{"formula": "ZrNbGe", "sg": "P4/nmm", "xc": "MACE-MPA-0 (machine-learned potential)", "bulk modulus [GPa]": 156}
{"formula": "B1 RbF", "experiment": "volume = 22.43 Å³/atom (diffraction)", "xc": "PBEsol+D3(BJ)", "volume per atom [A^3/atom]": 21.1}
{"formula": "Co2Pt", "sg": "Cmcm", "case": "-2.4% uniaxial strain along [100]", "xc": "LDA", "DOS within ~0.2 eV of E_F [states/eV per atom]": 0.800, "spin polarisation in the vicinity of the Fermi level [%]": -55.43, "largest on-site spin moment [μ_B]": 1.711, "MCA energy (positive for easy-axis anisotropy) [meV atom⁻¹]": 0.398, "MAE per unit volume (positive for easy-axis anisotropy) [MJ/m³]": 5.446, "atomic orbital magnetic moment (most magnetic element) [μ_B]": 0.046}
{"formula": "WOCl2", "sg": "C2/m", "case": "at 1.5 GPa", "xc": "HSE06", "DOS within ~0.2 eV of E_F [states/eV per atom]": 0.173}
{"formula": "YSc₂Te₃", "sg": "P3̄m1", "xc": "MACE-MPA-0 (machine-learned potential)", "volume per atom [A^3/atom]": 26.9}
{"formula": "Si₇C", "sg": "Pm", "case": "(100) in-plane biaxial strain of +3%", "xc": "LDA", "DOS within ~0.2 eV of E_F [states/eV per atom]": 0.079}
{"formula": "Cs₂NiTeO₆", "sg": "P3̄m1", "case": "at a pressure of 4 GPa", "xc": "HSE06", "volume per atom [A^3/atom]": 16.7}
{"formula": "Mg₃S₂Se", "sg": "Cm", "xc": "HSE06", "formation energy per atom [eV atom⁻¹]": -1.50}
{"formula": "Cu₂InAlO₄", "sg": "P2/m", "case": "(100) in-plane biaxial strain of +1%", "xc": "PBEsol", "strain energy [meV atom⁻¹]": 1.461, "average in-plane normal stress (+ tensile, − compressive) [GPa]": 2.160}
{"formula": "AgCuHgGeS₄", "sg": "Ama2", "xc": "r2SCAN", "crystallographic density D_x [g/cm³]": 5.452, "⟨d_NN⟩ [angstrom]": 2.313, "cell parameter a [angstrom]": 8.166, "lattice constant b [angstrom]": 7.900, "lattice parameter c [angstrom]": 10.82, "S-site bond length averaged over the 4 nearest neighbours [angstrom]": 2.428}
{"formula": "Pb₃Fe₂O₄Cl₂", "sg": "I4/mmm", "xc": "r2SCAN+rVV10", "DOS within ~0.4 eV of E_F [states/eV per atom]": 0.254, "spin polarisation in the vicinity of the Fermi level [%]": -78.52, "largest on-site spin moment [μ_B]": 3.588}
{"formula": "Zr₂Ni₃Si₄", "sg": "P3̄m1", "xc": "MACE-MPA-0 (machine-learned potential)", "lowest q = 0 optical phonon frequency ν_opt (minus sign if imaginary) [cm⁻¹]": 55.58}